BaSrZrTiO6 (F-43m, #216); DFT-PBEsol; mean electronic relative permittivity 5.519; long-wavelength refractive index (mean over directions) 2.349; birefringence (extraordinary less ordinary index) 0.000
tungsten molybdenum selenide WMoSe4 (Cm, #8), nanosheet, 2L; DFT (LDA); calculated band gap 1.21 eV [expt.: Mo0.5W0.5Se2 (monolayer, P63/mmc): optical gap 1.57 eV (monolayer, 300 K, photoluminescence)]
Ge2N2O (Cmc21, #36); DFT-PBEsol; bulk modulus 78 GPa
AlIn2GaN4 (Cm); PET-OMAD-S (machine-learned potential); volume 13.1 Å³/atom
Ga2NAs, (11-20) film, about 7 Å thick (on the ordered crystal's own axes), with P for the outermost As; DFT-HSE06; ionization potential 5.48 eV
wurtzite MgO (P63mc), (10-10) surface, 11.4 Å film; SevenNet-l3i5 (machine-learned potential); surface energy 1.24 J/m2 [expt.: MgO (phase not stated): surface energy 1.2 J/m² (single crystal, 77 K, approximate mean effective surface energy to initiate cleavage, pre-cracked and tested at -196 C, double-cantilever beam cleavage)]
bcc Mo; DFT-PBEsol; volume 15.3 Å³/atom [expt.: volume 15.58 Å³/atom (diffraction)]
LuOF (R-3m, #166), (0001) facet, d_slab = 6.2 Å; DFT-PBEsol; ionization potential 6.50 eV
SnSi5C6 (P3m1); GFN1-xTB (tight binding); shear modulus (Hill average) 124.3 GPa; Young's modulus (Hill average) 309.1 GPa; elastic constant C11 397.1 GPa; elastic constant C12 127.8 GPa
yttrium aluminum nitride YAl2N3 (Cmc21, #36), Zn_{Al}, Zn doping level: 25%; DFT-PBEsol; lattice constant a 10.27 Å; lattice constant b 5.813 Å; lattice constant c 5.076 Å; mean distance from the doped site to its 4 nearest neighbours 2.022 Å; change in volume per atom 2.188 %
scandium copper sulfide ScCuS2 (P3m1, #156), (11-20) facet, d_slab = 7.5 Å; DFT-HSE06; electron affinity 3.21 eV
platinum sulfide PtS2 (P-3m1, #164), nanosheet, 1-layer slab; PBE+D3(BJ) (remark: doubtful); hole mass (harmonic mean over directions) 0.786 m_e
Li2ZnSi3 (Cm), neutral Li vacancy (10-fold site), 24-atom cell, from the pure elements; PBE+D3 (remark: doubtful: it includes the strain energy of another functional's geometry); formation energy 1.02 eV
TaInPI (P3m1); rev-vdW-DF2; density of states within about 0.2 eV of the Fermi level 0.569 states/eV per atom; mean Fermi velocity 2.670 10⁵ m/s
hafnium tantalum carbide HfTa2C3 (I4/mmm, #139), (110) facet, d_slab = 9.0 Å; DFT-PBEsol; surface energy 1.75 J/m2
Cd3ZnS2Se2 (P3m1, #156), Mg_{Zn}, substitution level 1/4; PBE+D4 (remark: doubtful: it includes the strain energy of another functional's geometry); substitution energy -1.34 eV